In experiments on unstrained BiOCl (P4/nmm), the band gap is 3.22 eV. According to HSE06@PBE, bismoclite (bismuthyl chloride) (-1% [001] uniaxial strain) has a calculated energy gap of 3.63 eV. According to SevenNet-0 (machine-learned potential), manganese monosulfide (MnS) in R-3m ((0001)-plane biaxial strain: +1.6%, cell clamped out of plane) has a strain energy Es of 3.588 meV atom⁻¹ and an average in-plane stress (tensile positive) of 2.074 GPa. According to PBE, 2H-aluminium phosphide has a frequency of the lowest Γ-point optical mode (negative values denote imaginary frequencies) of 105.0 cm⁻¹. At the SevenNet-l3i5 (machine-learned potential) level, zirconium cobalt trihydride (ZrCoH3) in Cmcm shows a V/N of 8.0 Å³/atom. At the PBE+U level, Rb4HgNi3F12 (rubidium mercury nickel fluoride) in R-3m shows an a-axis lattice constant of 6.145 Å and a unit-cell parameter c of 30.66 Å. According to PET-MAD-S 1.6 (machine-learned potential), PtPdSi2 (platinum palladium silicide) in Pmc2_1 has a configurational energy (P21/m ordering taken as zero) of 9.397 meV atom⁻¹. Experimentally, Zn0.75Mg0.25S (alloy, P63mc) has a band gap of 3.95 eV (film, 300 K, optical transmission). At the PBEsol+D3 level, MgZn3S4 (magnesium zinc sulfide) in Pmm2 shows a calculated minimum direct band gap of 2.124 eV. Experiment gives Ti5CN4 (alloy, Fm-3m) a Young's modulus of 451 GPa (298 K, sound velocity) and a Poisson's ratio of 0.212 (298 K, sound velocity). At the PET-OMat-S (machine-learned potential) level, Ti5CN4 in C2/m shows a Voigt–Reuss–Hill shear modulus of 169.4 GPa, a VRH Young's modulus of 419.3 GPa, a νH of 0.238, a polycrystalline longitudinal elastic wave velocity vl of 9.691 km s⁻¹, an isotropic aggregate VS of 5.684 km s⁻¹ and a θD from the mean sound velocity of 878.6 K. At the PBEsol level, ScInN2 (scandium indium nitride) in P3m1 shows a formation energy from the elements of -0.89 eV per atom. At the PBE level, ScZrTaV intermetallic in Pmm2 (+2.25% (001) biaxial strain) shows a V/N of 19.6 Å³/atom. Experiment gives Al2O3 (R-3c) a highest zone-centre phonon of 751 cm⁻¹ (corundum, ceramic, Raman backscattering). According to PBEsol, α-aluminium oxide (remark: without LO-TO splitting) has a maximum zone-center phonon frequency (no LO-TO splitting) of 734 cm⁻¹. According to PET-OMat-S (machine-learned potential), YMn2Si2 in I4/mmm has a formation energy from the elements of -0.66 eV per atom. At the PBEsol level, TiNiSi2 in P4/mmm (-1.5% biaxial strain in the (001) plane) shows a density of states within about 0.2 eV of the Fermi energy of 0.498 states/eV per atom, a strain energy Es of 5.870 meV atom⁻¹ and an average in-plane stress (tensile positive) of -4.665 GPa. According to PBEsol+SOC, La2Pb intermetallic in P6_3/mmc has a calculated energy gap of 0.00 eV. At the Stillinger-Weber (force field) level, CdZn3STe3 in Pm (-1% (001) biaxial strain) shows a strain energy Es of 1.624 meV atom⁻¹ and an average in-plane stress (tensile positive) of -0.974 GPa. According to PBE, NaLiMn2S4 (sodium lithium manganese sulfide) in Pm (-4.5% (001) biaxial strain) has an a-axis lattice constant of 6.312 Å, a lattice parameter b of 3.712 Å, a unit-cell parameter c of 6.777 Å, a ρ of 2.804 g/cm^3, an avg. NN distance rNN of 2.296 Å and a min. Li–1NN distance of 2.377 Å.